Compound & Symmetry & Case & Method & Remark & Result & measured \\
\hline
AgInBi & Immm & - & HISS & - & computed band gap Eg 0.0 eV & - \\
Ba4GeTeI2 & P2/m & silicon substituting for germanium (Si_{Ge}), site fraction 1/4 & r2SCAN & - & unit-cell parameter a 8.689 Å; b-axis lattice constant 4.977 Å; cell parameter along the c axis 8.793 Å; average of the 6 shortest interatomic distances from the doping site 3.283 Å; atomic volume change ΔΩ/Ω0 -0.053 % & - \\
Mn3Cu4Ge2 & P-62m & - & SevenNet-0 (machine-learned potential) & - & polycrystalline shear modulus in the Voigt-Reuss-Hill approximation 37.80 GPa; Young's modulus (Voigt–Reuss–Hill average) 99.54 GPa; stiffness matrix element C11 139.4 GPa; stiffness matrix element C12 70.26 GPa; stiffness matrix element C13 65.39 GPa; stiffness matrix element C33 134.1 GPa & - \\
Pd4Cu3Al2 & P-3m1 & - & r2SCAN & - & D(E) averaged from about 0.2 eV below to about 0.2 eV above EF 0.198 states/eV per atom & - \\
Ba2Ti6O13 & C2/m & lutetium substituting for titanium (Lu_{Ti}) (site 3 of 3), site fraction 1/12 & vdW-DF-cx & doubtful: it includes the strain energy of another functional's geometry & substitutional energy -0.6 eV & - \\
CaPd2Sn & Pmmn & - & r2SCAN & - & D(E) averaged from about 0.2 eV below to about 0.2 eV above EF 0.398 states/eV per atom & - \\
IGZO & Cmcm & - & SG4 & - & computed width of the largest electronic gap close to EF 0.901 eV; computed energy of the lowest unoccupied state relative to the highest occupied state 0.901 eV & InGaZnO4 (R-3m): band gap 3.27 eV (powder, optical gap) \\
YHfP2 & R-3m & (11-20) face, 7.6 Å thin film & LDA & - & electron work function 4.0 eV & - \\
ZrTiAs2 & R3m & - & PBEsol & - & ΔEf -1.0 eV/atom & - \\
CaPS3 & P21/c & - & PBEsol & - & computed width of the largest electronic gap close to EF 2.965 eV; computed energy of the lowest unoccupied state relative to the highest occupied state 2.965 eV & - \\
brownmillerite Sr2In2O5 & Ima2 & - & DSH & - & computed width of the largest electronic gap close to EF 3.550 eV; computed energy of the lowest unoccupied state relative to the highest occupied state 3.550 eV & - \\
palladium silicide & P31m & gold substituting for palladium (Au_{Pd}) (4-fold site), site fraction 1/18 & PET-OMat-S (machine-learned potential) & - & substitutional energy 1.2 eV & - \\
BaGa2Si2 & Cmcm & - & MACE-MPA-0 (machine-learned potential) & - & polycrystalline shear modulus in the Voigt-Reuss-Hill approximation 27.30 GPa; Young's modulus (Voigt–Reuss–Hill average) 70.15 GPa; ν_VRH 0.285; vL (polycrystal) 4.358 km s⁻¹; polycrystalline shear wave velocity 2.391 km s⁻¹; θD from the mean sound velocity 278.5 K & - \\
LiNbO3-type zinc metatitanate & - & indium substituting for zinc (In_{Zn}), site fraction 1/8 & B1WC & - & computed energy of the lowest unoccupied state relative to the highest occupied state 0.000 eV; total spin magnetic moment of the cell 1 Bohr magnetons; largest atomic spin magnetic moment 0.142 Bohr magnetons & - \\
Rb2KRhF6 & Fm-3m & (110) face, 12.6 Å thin film & r2SCAN & - & conduction band minimum below the vacuum level 2.4 eV & - \\
TaNb2Ru5 & Pbam & titanium substituting for tantalum (Ti_{Ta}), site fraction 1/4 & MACE-MPA-0 (machine-learned potential) & - & substitutional energy -0.4 eV & - \\
SnGe2Si5 & P3m1 & cobalt substituting for silicon (Co_{Si}) (site 4 of 10), site fraction 1/30 & MACE-MPA-0 (machine-learned potential) & - & substitutional energy 1.2 eV & - \\
FrHO & Cmc2_1 & - & PET-MAD-S 1.6 (machine-learned potential) & doubtful: it relaxed to a cell whose proportions differ from the given one's by over 8% & average volume per atom 20 Å^3/atom & - \\
Y2BiTe & R-3m & (11-20) surface, 8.7 Å film & r2SCAN & - & γ_surf 0.9 J m⁻² & - \\
Sc2Ni2Si & Immm & - & HSE06 & - & computed band gap Eg 0.0 eV & - \\
α-PbO2-type magnesium fluoride & - & (010) face, 8.3 Å thin film & WC & - & ionization potential 8.3 eV & - \\
RbKSr2I6 & R3 & tellurium substituting for iodine (Te_{I}) (site 1 of 2), site fraction 1/18 & r2SCAN & - & substitutional energy 2.4 eV & - \\
Ir3Co4 & R-3m & (11-20) surface, 5.2 Å film & LDA & - & total magnetic moment per atom 1.1 μ_B/atom & - \\
V2CGe & R3m & neutral C vacancy, 28-atom cell, from the pure elements & PBEsol & - & E_f 1.9 eV & - \\
PdAu4In2 & Cmmm & - & r2SCAN & - & unit-cell parameter a 7.757 Å; b-axis lattice constant 8.670 Å; cell parameter along the c axis 4.022 Å & - \\
WMoS4 & P-6m2 & neutral hydrogen in an interstitial position (H_{i}), 24 atoms/cell & LAK & - & computed width of the largest electronic gap close to EF 0.576 eV; computed energy of the lowest unoccupied state relative to the highest occupied state 0.000 eV & undoped WMoS4 (alloy, P63/mmc): band gap 1.4 eV (photoluminescence at ambient conditions) \\
Fe4CoGa2 & R-3m & osmium substituting for iron (Os_{Fe}) (next to 3 Co, 7 Fe and 4 Ga), site fraction 1/16 & HSE06 & doubtful & total spin magnetic moment of the cell 48.78 Bohr magnetons & - \\
magnesium cyanamide & R-3m & - & HSE06 & - & computed width of the largest electronic gap close to EF 5.124 eV; computed energy of the lowest unoccupied state relative to the highest occupied state 5.124 eV & - \\
Ti4O5 & I4/m & niobium substituting for titanium (Nb_{Ti}), site fraction 1/16 & GFN1-xTB (tight binding) & - & D(E) averaged from about 0.4 eV below to about 0.4 eV above EF 1.742 states/eV per atom & - \\
Pt2PdGe4 & R-3m & - & PBEsol & - & compression modulus 140 GPa & - \\
TiRhCo2 & P4/mmm & - & r²SCAN+rVV10 & - & D(E) averaged from about 0.4 eV below to about 0.4 eV above EF 1.102 states/eV per atom & - \\
TiTaMn & I4mm & - & PET-OMat-S (machine-learned potential) & without LO-TO splitting & highest optical phonon frequency at Γ 287 cm-1 & - \\